Compound	Symmetry	Case	Functional	Remark	Result	lab value
ordered Cs₁.₇₅K₀.₂₅TlMnBr₃Cl₃	Cm	-	r2SCAN+rVV10	-	mass per unit volume 4.41 g/cm³; energy relative to competing phases 52 meV/atom; atomization energy per atom 3.19 eV per atom	-
Fe₃IrPd₂	Cmmm	-	DFT-r2SCAN	-	enthalpy of formation -0.1 eV per atom	-
NiTh₄N₄	I4/mmm	-	DFT-r2SCAN	-	magnetic moment per atom 0.0 Bohr magnetons per atom	-
RuHg₃Sn	R3̄m	-	r2SCAN+rVV10	-	compression modulus 90 GPa	-
AlTi₂N₃	P3̄m1	-	DFT-r2SCAN	-	mean atomic volume 10 A^3/atom	-
Mn₂Co₄Ga	Pmmn	-	DFT-r2SCAN	-	mass per unit volume 8.55 g/cm³; energy relative to competing phases 4 meV/atom; atomization energy per atom 4.22 eV per atom; N(E_F) 0.48 per eV per atom	-
IrSbTe4	P-1	-	r2SCAN+rVV10	-	mass per unit volume 8.13 g/cm³; energy relative to competing phases 41 meV/atom; atomization energy per atom 3.61 eV per atom; N(E_F) 0.34 per eV per atom	-
Bi₃NiO₆	P2₁/c	-	r2SCAN+U+rVV10	-	mean atomic volume 13 A^3/atom	-
CdCr₃S₄	Pmn2₁	-	DFT-r2SCAN	-	mean atomic volume 20 A^3/atom	-
LaRhO3	Pnma	-	DFT-HSE06	-	mean atomic volume 12 A^3/atom	volume = 12.43 Å³/atom (294 K, diffraction)
MgAuInS₂	P3	-	r2SCAN+rVV10	-	enthalpy of formation -0.9 eV per atom	-
Be₃(BO₃)(CO₃)(OH)	P2₁	-	DFT-HSE06	-	computed energy band gap 7.0 eV	-
Ca₂MgS₃	P3̄m1	-	DFT-r2SCAN	-	mass per unit volume 2.63 g/cm³; energy relative to competing phases 27 meV/atom; atomization energy per atom 4.62 eV per atom	-
Co₃Cu₅	P3̄m1	-	DFT-r2SCAN	-	mass per unit volume 9.17 g/cm³; energy relative to competing phases 15 meV/atom; atomization energy per atom 4.19 eV per atom; N(E_F) 0.44 per eV per atom	-
PtSi₃	I4mm	-	DFT-r2SCAN	-	mass per unit volume 5.97 g/cm³; energy relative to competing phases 322 meV/atom; atomization energy per atom 4.94 eV per atom; N(E_F) 0.31 per eV per atom	-
Sr₂Ca₂NiMnNb₂O₁₂	Cc	-	DFT-HSE06	-	computed energy band gap 1.9 eV	-
Mg₇Sc₅Ti₆S₂₄	P3̄m1	-	DFT-r2SCAN	the magnetic order is undecided	maximum magnetic moment on an individual atom 0.67 Bohr magnetons; magnetization 0.00 T; magnitude of the spin polarization at the Fermi level 0.00 %; energy change from FM to the most stable non-FM ordering -0.7 meV per magnetic atom	-
Ni3Mo2N4	C2/m	-	DFT-r2SCAN	-	mass per unit volume 8.08 g/cm³; energy relative to competing phases 261 meV/atom; atomization energy per atom 4.96 eV per atom; N(E_F) 0.21 per eV per atom	-
HfN (hafnium nitride)	R3̄m	-	DFT-r2SCAN	-	mean atomic volume 12 A^3/atom	HfN (Fm-3m): volume = 11.53 Å³/atom (diffraction)
Mg2Fe2Se5	P-3m1	-	r2SCAN+rVV10	-	magnetisation μ₀M with spins free to rotate 0.00 T; energy gain of the most stable spin configuration, collinear or otherwise, over ferromagnetic alignment 374 meV per magnetic atom	-
LaTiCuSi	Cmcm	no spin	DFT-r2SCAN	-	mass per unit volume 5.67 g/cm³; atomization energy per atom 4.82 eV per atom; N(E_F) 0.738 per eV per atom	-
Hf₃TaGaSi (112̄)	C2	-	DFT-r2SCAN	-	specific surface energy 2.3 J/m²	-
Ag₂Hg₂GeO₅	P2₁	-	r2SCAN+rVV10	-	enthalpy of formation -0.8 eV per atom	-
MnFeV2O8	P1	-	r2SCAN+U	-	enthalpy of formation -2.1 eV per atom	-